Simulation summary

## LiMo4Co5Ge5 in I-4
DFT-HSE06 results
calculated smallest direct gap: 1.43 eV

## Y2ScO3N in R3m, No. 160
DFT-HSE06 results
calculated smallest direct gap: 4.07 eV

## SiTe in Cmc21, No. 36
DFT-HSE06 results
calculated smallest direct gap: 1.08 eV

## KBiTiReO6 in R3m
DFT-HSE06 results
calculated smallest direct gap: 2.11 eV
theoretical density: 7.53 g/cc
signed distance to the hull of all other phases (positive above): 164 meV per atom

## La2YRhO6 in P21
DFT-r2SCAN results
calculated smallest direct gap: 1.75 eV

## Hg3Cd4Te6I2 in P3m1, No. 156
r2SCAN+rVV10 results
calculated smallest direct gap: 1.39 eV

## VO2(B) in C2/m, No. 12
r2SCAN+U results
calculated smallest direct gap: 0.89 eV

## Sn2ClF3 in P213, No. 198
DFT-HSE06 results
calculated smallest direct gap: 4.56 eV

## SiB5C in Cm, No. 8
r2SCANh results
calculated smallest direct gap: 3.60 eV
theoretical density: 2.65 g/cc
signed distance to the hull of all other phases (positive above): 81 meV per atom

## CaRuSiO5 in C2/c
DFT-HSE06 results
calculated smallest direct gap: 1.88 eV

## YBiSnO6 in P321, No. 150
r2SCAN+rVV10 results
calculated smallest direct gap: 1.86 eV

## (NH4)2K3Al4TaF22 in P1, No. 1
DFT-HSE06 results
calculated smallest direct gap: 6.94 eV
theoretical density: 2.94 g/cc
signed distance to the hull of all other phases (positive above): 24 meV per atom

## NaVO2 in R-3m, No. 166
r2SCAN+U results
calculated smallest direct gap: 1.45 eV

## ZrF4 in Cmcm, No. 63
DFT-HSE06 results
calculated smallest direct gap: 7.37 eV

## Ba2CuO3 in Immm, No. 71
DFT-HSE06 results
calculated smallest direct gap: 3.10 eV
theoretical density: 6.29 g/cc
signed distance to the hull of all other phases (positive above): -40 meV per atom

## MgZnBeO3 in Cc, No. 9
DFT-r2SCAN results
calculated smallest direct gap: 3.56 eV

## Mg3SbN in P63/mmc, No. 194
DFT-HSE06 results
calculated smallest direct gap: 0.60 eV
bandgap calculated with spin–orbit coupling (SOC): 0.31 eV
measured: Mg3SbN (Pm-3m): smallest direct gap = 1.3 eV (film, 295 K, optical absorption onset)

## BiGaO3 in Cm
DFT-HSE06 results
calculated smallest direct gap: 3.92 eV

## In4W2CON6 in P31, No. 144
DFT-r2SCAN results
calculated smallest direct gap: 1.82 eV

## AlWO5 in P-1
r2SCAN+rVV10 results
calculated smallest direct gap: 2.86 eV

## NaBaMnRuO6 in F-43m, No. 216
DFT-HSE06 results
calculated smallest direct gap: 1.12 eV

## Cr2Mo4O9 in Pbcn, No. 60
r2SCAN+U results
calculated smallest direct gap: 1.84 eV

## Cs4VS4 in P42/nmc, No. 137
DFT-HSE06 results
calculated smallest direct gap: 2.06 eV

## C5H4O3N2S2 in P-1, No. 2
DFT-HSE06 results
calculated smallest direct gap: 3.27 eV